DFT results

When PbB2GeO6 [R-3] (biaxial ε∥ = -1.5%, (0001) plane) is calculated with DFT (PBE), the calculated smallest direct gap is 4.318 eV.
We ran DFT (PBEsol) on Mg2SnGeO6 [Cm] (biaxial ε∥ = -1.5%, (100) plane) and found that its calculated smallest direct gap is 0.632 eV.
When Al4AsSb3 [I-42m] (+2.4% biaxial strain in (001), no Poisson relaxation) is calculated with PBE+D3(BJ), the calculated smallest direct gap is 0.888 eV.
We ran PBE0 on fluorite cadmium difluoride [Fm-3m] and found that its calculated smallest direct gap is 6.354 eV. As measured, it has a smallest direct gap of 8.4 eV.
We ran r2SCAN meta-GGA on LaSc2SbO6 [R32] and found that its calculated smallest direct gap is 1.352 eV.
We ran HSE06@PBE on Ge4SSe2Te [Pm] (uniaxial [010] strain of +4.5%) and found that its calculated smallest direct gap is 0.824 eV.
We ran DFT (PBEsol) on SiO2 [P1] (-1% biaxial strain in the (001) plane) and found that its calculated smallest direct gap is 5.755 eV. Measurements on unstrained SiO2 (P42/mnm) find an optical gap of 8.75 eV (single crystal, 290 K, optical absorption threshold).
We ran HSE06 hybrid DFT on zincblende aluminum monophosphide (biaxial ε∥ = +2.25%, (001) plane) and found that its calculated smallest direct gap is 3.684 eV. Experiment gives unstrained AlP (F-43m) a smallest direct gap of 3.62 eV.